Calculations on a (110)-oriented surface of tetragonal CoNi3 (P4/mmm, tetragonal) (3.5 Å thick film) with PBEsol+SOC yield a specific surface energy of 2.66 J/m².
Calculations on a (11-20) surface slab of Ge2Sn2Sr (around 10 Å in thickness, indices relative to the ordered structure's axes, outermost Sn exchanged for In) with DFT (PBEsol) yield an E_vac − E_F of 3.64 eV.
Calculations on CrGa2Sb2 (Ibam) with DFT-LDA yield a density of states within about 0.2 eV of the Fermi energy of 0.225 states/eV per atom, a spin polarisation in the vicinity of the Fermi level of 3.73 % and a largest on-site spin moment of 1.992 Bohr magnetons. When CrGa2Sb2 (orthorhombic Iba2) is measured, the ordered moment is 1.5 μB (ceramic, for Cr, SQUID magnetometry).
Calculations on the (100) surface of orthorhombic LuFeO3 (Pnma) (8.3 Å film) with hybrid DFT (HSE06) yield an average nearest-neighbor distance ⟨d_NN⟩ of 1.992 angstrom, a vertical distance between the film's topmost and bottommost nuclei of 7.221 angstrom and a minimum nearest-neighbour distance of 1.872 angstrom.
With hybrid DFT (HSE06), we obtain for a (100)-oriented surface of double perovskite AgAuCl6Cs2 (I4/mmm, tetragonal) (10.8 Å thick film) an average nearest-neighbor distance ⟨d_NN⟩ of 2.589 angstrom, a vertical distance between the film's topmost and bottommost nuclei of 10.81 angstrom and a minimum nearest-neighbour distance of 2.289 angstrom.
Calculations on the (100) surface of IrSi (P21/c) (16.8 Å film) with HISS yield an E_vac − E_F of 5.18 eV. In the lab, IrSi (Pnma) shows a work function of 5.08 eV (photoemission in UHV).
Calculations on Mg substituting for Au in FrAu3Se2 (P-3m1) (1 in 18) with vdW-DF2 yield a ΔE_sub of -0.05 eV.
With hybrid DFT (HSE06), we obtain for As at the Te position (As_Te) (site 7 of 7) in monoclinic Hg6MgTe7 (Cm, monoclinic) (1-in-21 replacement) a calculated energy separation between the highest filled and lowest empty states of 0.000 eV.
Calculations on In at the Ga position (In_Ga) (13-fold site) in rhombohedral BaGa4Pd2Pt (R-3m, rhombohedral) (1-in-16 replacement) with PET-MAD-S 1.6 (machine-learned potential) yield a ΔE_sub of 0.10 eV.
Calculations on a (11-20)-oriented surface of hexagonal AuRbTe (P63/mmc, hexagonal) (4.7 Å thick film) with hybrid DFT (HSE06) yield a VBM depth below vacuum of 4.01 eV.
Calculations on the (001) surface of Y3Sc2 (C2/c) (8.3 Å film) with DFT (PBEsol) yield a density of states within about 0.2 eV of the Fermi energy of 1.948 states/eV per atom.
Calculations on the (10-10) surface of In3Sb2 (P-3m1) (4.2 Å film) with PET-OMat-S (machine-learned potential) yield a specific surface energy of 0.45 J/m².
With DFT-LDA, we obtain for monoclinic Mo4S8Se2Ti (Cm, monoclinic) a density of states within about 0.4 eV of the Fermi energy of 0.304 states/eV per atom.
Calculations on orthorhombic Br10RbS2Ta2Tl3 (Pmm2, orthorhombic) with TPSS yield a conduction-band effective mass of 1.06 m0.
Calculations on monoclinic strontium selenite (SrSeO3) (P21/m, monoclinic) with DFT (r2SCAN) yield an atomic volume of 15.4 Å³/atom. Experimentally, it has a volume of 15.29 Å³/atom (295 K, diffraction).
With DFT (r2SCAN), we obtain for a neutral Au antisite on the Sn site (Au_Sn) in trigonal Au3In4Sn2 (P-3m1, trigonal) (calculated in a cell of 36 atoms) an average outward movement of the atoms coordinating the defect site of 0.099 angstrom and a maximum host-atom displacement of 0.195 angstrom.